| formula | symmetry | case | experiment | method | cell volume per atom [Å³ per atom] |
|---|---|---|---|---|---|
| In2AlN3 | Cmc2_1 | - | - | DFT-r2SCAN | 13.6 |
| MgNbH4 | P4/mmm | - | - | DFT-r2SCAN | 8.1 |
| YNbGe | P4/nmm | - | - | revTPSS | 20.9 |
| Pd3CuH2 | Cmmm | - | - | DFT-r2SCAN | 10.4 |
| AgSb2F12 (silver(II) hexafluoroantimonate) | P-1 | - | volume = 14.65 Å³/atom (diffraction) | r2SCAN+rVV10 | 13.7 |
| Al4SnO8 | C2/m | - | - | DFT-r2SCAN | 10.6 |
| In2GeTe | I-42d | - | - | DFT-r2SCAN | 32.7 |
| LaNi3Rh2 | P6/mmm | - | - | DFT-r2SCAN | 15.4 |
| HfMnAl | Imma | - | - | DFT-r2SCAN | 16.7 |
| BaLu2O4 | Pnma | - | - | r2SCAN+rVV10 | 14.7 |
| Sn2O3 (tin sesquioxide) | P2_1/c | - | - | DFT-HSE06 | 15.3 |
| RbCuO2 | Cmcm | - | volume = 19.50 Å³/atom (diffraction) | r2SCAN+U | 19.4 |
| YRh3B2 | P6/mmm | ISPIN = 1 | - | DFT-r2SCAN | 13.1 |
| MgNiGe2O6 | R3 | - | - | r2SCAN+U | 9.7 |
| Sc2AsO2 | I4/mmm | - | - | DFT-r2SCAN | 15.2 |
| MnCoRhGa | F-43m | - | - | DFT-r2SCAN | 13.0 |